crystal; symmetry; case; functional; remark; result; expt.
intermetallic BaCa3Pd; Pm-3m; -; DFT-LDA; -; volume 35.3 Å³/atom; -
hexagonal LiO; P63/mmc; -0.8% biaxial strain parallel to (10-10); r2SCAN meta-GGA; -; "mean lattice thermal conductivity at 300 K 8.188 W/(m K); lattice thermal conductivity across the c axis at 300 K 9.082 W/(m K); lattice thermal conductivity along the c axis at 300 K 6.400 W/(m K); mean lattice thermal conductivity at 300 K with a single isotope of each element 8.292 W/(m K)"; -
barium selenide (BaSe3); Cmcm; -; optB86b-vdW; -; energy of formation -1.03 eV/atom; -
ordered In0.75Ga0.25P0.5Sb0.5; C2; -; SCAN; doubtful: it includes the strain energy of another functional's geometry; energy of formation -0.23 eV/atom; -
ordered Mg0.25Cd0.5Zn0.25S; P-42m; -; r2SCAN meta-GGA; -; "mean electronic relative permittivity 4.982; long-wavelength refractive index (mean over directions) 2.232; birefringence (extraordinary less ordinary index) 0.017"; -
SrCaO2; I41/amd; -; HSE06 hybrid DFT; -; calculated smallest direct gap 4.970 eV; -
MgMoSe4; C2/c; -; r²SCAN+rVV10; -; lowest optical phonon at the zone centre (negative if imaginary) -45.65 cm⁻¹; -
OsK2O2Cl4; I4/mmm; -; MS0; -; volume 24.1 Å³/atom; volume 23.76 Å³/atom (diffraction)